{"compound": "gold monoselenide", "space_group": "C2/m", "method": "vdW-DF3-opt2", "cell volume per atom [Å³/atom]": 23, "expt.": "volume = 23.02 Å³/atom (diffraction)"}
{"compound": "AuLaSe₂", "space_group": "Pnnm", "method": "BEEF-vdW", "cell volume per atom [Å³/atom]": 30}
{"compound": "InAlN2", "space_group": "P3m1", "system": "-1.6% uniaxial strain along [1-100]", "method": "r2SCAN", "cell volume per atom [Å³/atom]": 13}
{"compound": "InGaAl2N4", "space_group": "R3m", "method": "LDA", "cell volume per atom [Å³/atom]": 12}
{"compound": "Ca₃GaO", "space_group": "Pm3̄m", "system": "-0.8% biaxial strain in the (001) plane", "method": "TM", "remark": "doubtful: the k-mesh, or the interpolation on it, may be too coarse", "cell volume per atom [Å³/atom]": 21}
{"compound": "Al₂Mo", "space_group": "P4/mmm", "method": "MACE-MPA-0 (machine-learned potential)", "cell volume per atom [Å³/atom]": 19}
{"compound": "CsKHfF6", "space_group": "P312", "method": "PBEsol", "cell volume per atom [Å³/atom]": 23}
{"compound": "F₂N₂Zn", "space_group": "C2/m", "method": "LDA", "cell volume per atom [Å³/atom]": 13}